Within PET-OMat-S (machine-learned potential), Ta$_3$W$_3$Mo$_2$ (Immm) (uniaxial [001] strain of +1.2%) is found to have a volume of 16.8 Å³ per atom. Within r2SCAN+rVV10, WPt2S3Se3 (Cm) is found to have a density of states within about 0.2 eV of the Fermi level of 0.380 states/eV per atom. Within DFT (PBEsol), SnAs$_2$O$_7$ (P6$_3$/m) is found to have a calculated band gap of 2.55 eV. Within PBEsol+DMFT, Mo$_2$VS$_4$Se$_2$ (P3m1) is found to have a largest lasting moment of a d shell in the paramagnet of 0.542 μB, a largest instantaneous moment of a d shell of 1.862 μB and a mass enhancement of the quasiparticles of 1.547. Within optB88-vdW, C2H4N4 (P21/c) (at 1.5 GPa) (remark: doubtful) is found to have a hole mass (harmonic mean over directions) of 9.014 m_e. Within mBEEF, MgYNi$_4$ (F$\bar{4}$3m) is found to have a volume of 13.9 Å³ per atom. Within MACE-MPA-0 (machine-learned potential), Zr$_2$FeIr (P4/mmm) is found to have a shear modulus (Hill average) of 49.41 GPa, a Young's modulus (Hill average) of 133.3 GPa, an elastic constant C11 of 215.4 GPa, an elastic constant C12 of 110.1 GPa, an elastic constant C13 of 117.6 GPa and an elastic constant C33 of 206.4 GPa. Within DFT (PBEsol), A15 Nb$_3$Si (Pm$\bar{3}$n) ((111) biaxial strain, ε = +1.2%) is found to have a reflectance at 589 nm of 57.22 %, a refractive index at 589 nm of 3.581, an extinction coefficient at 589 nm of 3.535, a refractive index at 193 nm of 1.871 and an extinction coefficient at 193 nm of 2.501. Sn$_3$PtS$_7$Te (R3m) (uniaxial [0001] strain of +2%) was studied in DFT (PBEsol), where its calculated smallest direct gap equals 0.401 eV. Ba$_3$IrO$_6$ (C2/m) ((010) biaxial strain, ε = -2.4%) was studied in mBEEF, where its calculated band gap equals 0.32 eV. Within OFR2, Au$_5$InS$_4$ (P$\bar{1}$) (remark: doubtful: the gap is so narrow that the bands may be crossed or inverted) is found to have a calculated smallest direct gap of 0.281 eV. Within hybrid DFT (HSE06), CaAl$_2$Te$_4$ (I422) is found to have a formation energy of -0.91 eV per atom. Within r2SCAN-L, Hf2TaS2Se4 (Cm) is found to have a density of states within about 0.2 eV of the Fermi level of 0.321 states/eV per atom. Within MACE-MPA-0 (machine-learned potential), InGa$_3$Al$_2$As$_2$Sb$_4$ (P1) (uniaxial [010] strain of +2%) is found to have a volume of 28.9 Å³ per atom. Within hybrid DFT (HSE06), Bi$_2$S$_3$ (R$\bar{3}$c) is found to have a calculated band gap of 1.76 eV. Measurements on Bi2S3 (phase not stated) find a band gap of 1.3 eV (direct, approximate). Ca$_4$Mg$_4$Si$_3$Ge (I4mm) ((001) biaxial strain, ε = +0.5%) was studied in hybrid DFT (HSE06), where its lattice constant a equals 6.234 Å, its lattice constant c equals 14.58 Å, its density equals 2.429 g/cm³, its mean distance to the nearest neighbour equals 2.876 Å, its shortest distance from Mg to its first shell of neighbours equals 2.764 Å and its longest distance from Mg to its first shell of neighbours equals 3.351 Å. COSe (R3m) ((10$\bar{1}$0) biaxial strain, ε = +3%) was studied in HSE06+D3 (remark: without LO-TO splitting), where its highest zone-center phonon equals 2066 cm⁻¹. Within PET-MAD-S 1.6+D3(BJ) (machine-learned potential), C$_2$H$_6$O$_6$ (P2$_1$/c) (at p = 6 GPa) (remark: without LO-TO splitting) is found to have a highest zone-center phonon of 3132 cm⁻¹. When C2H6O6 (P21/c) at ambient pressure is measured, the highest zone-centre phonon is 3498 cm⁻¹ (295 K, polarized infrared reflectance). TlRbK$_2$Cl$_4$ (P2/m) was studied in DD-RSH-CAM, where its onset of strong absorption (10 per μm) equals 7.111 eV, its reflectance at 589 nm equals 5.316 %, its refractive index at 589 nm equals 1.599, its extinction coefficient at 589 nm equals 0.000, its refractive index at 193 nm equals 1.887 and its extinction coefficient at 193 nm equals 0.000. Within HSE06+D3, RuO$_4$ (C2/c) ((001) biaxial strain, ε = -2%) is found to have a lattice constant a of 9.215 Å, a lattice constant b of 4.426 Å, a lattice constant c of 8.677 Å, a density of 3.451 g/cm³, a mean distance to the nearest neighbour of 1.670 Å and a shortest distance from O to its first shell of neighbours of 1.669 Å. As measured, unstrained RuO4 (monoclinic, C2/c) has a density of 3.29 g/cm³ (298 K). Within vdW-DF-cx, orthorhombic perovskite SrRuO$_3$ is found to have a magnetic moment of 0.37 μB per atom. As measured, it has a saturation moment per atom of 0.28 μB (orthorhombic perovskite). Within hybrid DFT (HSE06), UAs (Pm$\bar{3}$m) is found to have a formation energy of -1.17 eV per atom. Measurements on UAs (Fm-3m) find a formation enthalpy of -1.214 eV/atom (298.15 K, National Bureau of Standards selected thermochemical value). Within BEEF-vdW, Sc$_3$Hf$_2$ZrRu$_3$Ir$_3$ (Imm2) is found to have a density of states within about 0.4 eV of the Fermi level of 0.344 states/eV per atom. Within DFT (PBEsol), GdTlSe2 (R-3m) is found to have a bulk modulus of 44 GPa. BaScRhO6 (P-31c) (-2% biaxial strain in the (0001) plane) was studied in PET-OMat-S (machine-learned potential), where its volume equals 15.7 Å³ per atom. Within SCAN+rVV10, Si$_3$TeO$_8$ (C2) (at the lattice parameters of TeSe$_3$O$_8$) (remark: doubtful) is found to have a hole mass (harmonic mean over directions) of 1.758 m_e. BaAl$_2$HfO$_6$ (R$\bar{3}$) was studied in SevenNet-l3i5+D3(BJ) (machine-learned potential), where its volume equals 14.5 Å³ per atom. Within DFT (PBEsol), Cu$_{3}$K$_{2}$RbSb$_{2}$ (#166) (on the lattice of RbK2Cu3As2) is found to have a bulk modulus of 41 GPa. ZnCuSi$_2$O$_6$ (R3) was studied in rMS-RPBEl, where its magnetic moment equals 0.10 μB per atom. Within DFT (PBEsol), CaHfSe3 (Amm2) is found to have a reflectance at 589 nm of 38.69 %, a refractive index at 589 nm of 3.745, an extinction coefficient at 589 nm of 1.386, a refractive index at 193 nm of 1.759 and an extinction coefficient at 193 nm of 1.893. Mg$_6$TiSe$_8$ (Fm$\bar{3}$m) was studied in TM, where its hole mass (harmonic mean over directions) equals 0.463 m_e. LaIrCoO$_6$ (P312) (at p = 8 GPa) was studied in optB88-vdW, where its density of states within about 0.2 eV of the Fermi level equals 0.588 states/eV per atom, its spin polarisation near the Fermi level equals 5.15 % and its largest spin moment on one atom equals 0.848 μB.